DFT results

We ran r2SCAN50 on trigonal AlSiCN (P3m1, no. 156) ((0001)-plane biaxial strain: -2.4%) and found that its calculated smallest direct gap is 8.377 eV.
We ran DFT (r2SCAN) on monoclinic NaAl2S3I (Cm, no. 8) (-2.25% (001) biaxial strain, out-of-plane dimension fixed) and found that its calculated smallest direct gap is 2.983 eV.
When Cs2RbRhF6 (R-3) (+0.75% shear strain between [11-20] and [0001]) is calculated with DD-r2SCANH, the calculated smallest direct gap is 8.071 eV.
We ran DFT (r2SCAN) on orthorhombic Al2B3N4As (Imm2, no. 44) and found that its calculated smallest direct gap is 0.793 eV.
Experimentally, unstrained CrSi2 (P6222) has a smallest direct gap of 0.67 eV (optical absorption). We ran hybrid DFT (HSE06) on C40 chromium disilicide (-1.5% (0001) biaxial strain, out-of-plane dimension fixed) and found that its calculated smallest direct gap is 1.702 eV.
When rhombohedral SnBiSe3 (R-3, no. 148) is calculated with HSE06+D3(BJ), the calculated smallest direct gap is 0.329 eV and the hole mass (harmonic mean over directions) is 0.166 m_e.
We ran hybrid DFT (HSE06) on rhombohedral ordered Mg0.2Cd0.2Zn0.6Se (R3m, no. 160) and found that its calculated smallest direct gap is 2.120 eV.
We ran DD-RSH-CAM on orthorhombic Cd3PbTe4 (Pmm2, no. 25) (in the unit cell of Cd3HgTe4) and found that its calculated smallest direct gap is 2.482 eV.
Experimentally, GaSe (R3m) has a band gap of 2.0 eV. When γ-gallium monoselenide is calculated with HSE06+D3, the calculated smallest direct gap is 1.903 eV.
When monoclinic AgSb3O6 (P2/m, no. 10) is calculated with DFT-PBEsol, the calculated smallest direct gap is 0.735 eV.
We ran hybrid DFT (HSE06) on MgCdZnO3 (P3m1) (+1.5% uniaxial strain along [1-100], other dimensions held) and found that its calculated smallest direct gap is 1.984 eV.
When rhombohedral ThOHI (R-3m, no. 166) is calculated with r2SCAN+D3(BJ), the calculated smallest direct gap is 3.444 eV.
We ran hybrid DFT (HSE06) on rhombohedral ordered In0.6Ga0.4As0.2Sb0.8 (R3m, no. 160) (-0.75% strain applied along the [0001] axis) and found that its calculated smallest direct gap is 0.155 eV, its energy relative to the unstrained cell is 0.504 meV/atom and its uniaxial stress, positive in tension is -0.689 GPa.
In experiments on PdO (P42/mmc), the band gap is 1.0 eV. When tetragonal palladous oxide is calculated with r2SCAN50, the calculated smallest direct gap is 4.953 eV.
In experiments on unstrained Mg3V2O8 (Cmce), the optical gap is 3.85 eV (fundamental absorption boundary, optical absorption). When Mg3V2O8 (Cmce) (+0.5% biaxial strain in the (100) plane) is calculated with hybrid DFT (HSE06), the calculated smallest direct gap is 4.962 eV.
When Sr2CdSb2 (Cmc21) (+1% uniaxial strain along [001]) is calculated with DFT (r2SCAN), the calculated smallest direct gap is 1.058 eV.
When Sr2AsI (R-3m) is calculated with evGW0@r2SCAN, the calculated smallest direct gap is 2.826 eV.
When monoclinic NaTaOCl4 (C2, no. 5) ((100)-plane biaxial strain: -1.6%) is calculated with HSE06+D3(BJ), the calculated smallest direct gap is 4.064 eV, the energy relative to the unstrained cell is 4.002 meV/atom and the mean in-plane stress, positive in tension is -2.152 GPa.
When monoclinic ordered K1.5Rb0.5GeAs2 (Cm, no. 8) (-1% strain applied along the [100] axis) is calculated with DD-r2SCANH, the calculated smallest direct gap is 2.154 eV.
We ran HISS on trigonal B4N2PAs (P3m1, no. 156) (at a pressure of 6 GPa) (remark: doubtful) and found that its calculated smallest direct gap is 1.304 eV.
We ran DFT (r2SCAN) on orthorhombic ordered Sc0.5In0.5N (Pmmn, no. 59) (at a pressure of 4 GPa) and found that its calculated smallest direct gap is 2.419 eV.
When rhombohedral ordered Sb2S1.5Se0.5Te (R3m, no. 160) is calculated with HSE06+D3(BJ), the calculated smallest direct gap is 0.387 eV.
When rhombohedral ordered PbZnS0.5Se1.5 (R3m, no. 160) is calculated with LDA+U, the calculated smallest direct gap is 1.014 eV.
We ran evGW@r2SCAN on trigonal Ca2In2Se5 (P-3m1, no. 164) and found that its calculated smallest direct gap is 1.651 eV.
We ran HSE12s+SOC on monoclinic In4BAs2PSb2 (Cm, no. 8) and found that its calculated smallest direct gap is 0.368 eV.
We ran TASK on SrSnS2 (P21/m) and found that its calculated smallest direct gap is 1.180 eV.
We ran hybrid DFT (HSE06) on monoclinic Cu2HfSTe2 (C2/m, no. 12) and found that its calculated smallest direct gap is 1.218 eV.
Experiment gives MoTe2 (P63/mmc) at ambient pressure a smallest direct gap of 1.06 eV (spectroscopic ellipsometry). When 2H-MoTe2 (P63/mmc) (at 1 GPa) is calculated with HSE03, the calculated smallest direct gap is 1.290 eV.
We ran r2SCAN+D3(BJ)-ATM on Bi3SbSe2Te4 (R3m) (+1.5% uniaxial strain along [1-100]) and found that its calculated smallest direct gap is 0.663 eV.
When half-Heusler YPdSb ((001)-plane biaxial strain: -2.4%) is calculated with DFT-PBEsol (remark: doubtful: the gap is so narrow that the bands may be crossed or inverted), the calculated smallest direct gap is 1.002 eV.
When chalcostibite-type copper antimony diselenide is calculated with DSH, the calculated smallest direct gap is 1.309 eV.
In the lab, unstrained CdGeP2 (I-42d) shows a band gap of 1.8 eV. When CdGeP2 (I-42d) (on the lattice of CdGeAs2) is calculated with hybrid DFT (HSE06), the calculated smallest direct gap is 0.860 eV.